{"compound": "rock salt GdN", "method": "optB86b-vdW", "magnetic moment per atom [μ_B/atom]": 3.50, "expt.": "saturation moment per atom 3.3 μB (0 K)"}
{"compound": "zinc-blende ZnSe", "space_group": "F-43m", "method": "rVV10", "Γ-point TO mode frequency [cm-1]": 193, "expt.": "zone-centre TO phonon 206 cm⁻¹ (zincblende, 300 K)"}
{"compound": "NaFeO2", "space_group": "Pna21", "method": "rVV10", "spin magnetic moment of Fe [μ_B]": 3.20, "expt.": "ordered moment 4.2 μB (β, for Fe, 290 K)"}
{"compound": "alpha-B6O", "method": "r2SCANh", "unit cell dimension a [Å]": 5.363, "lattice parameter c [Å]": 12.261, "expt.": "a = 5.385, c = 12.32 Å (rhombohedral, alpha-boron related, hexagonal setting, powder X-ray diffraction)"}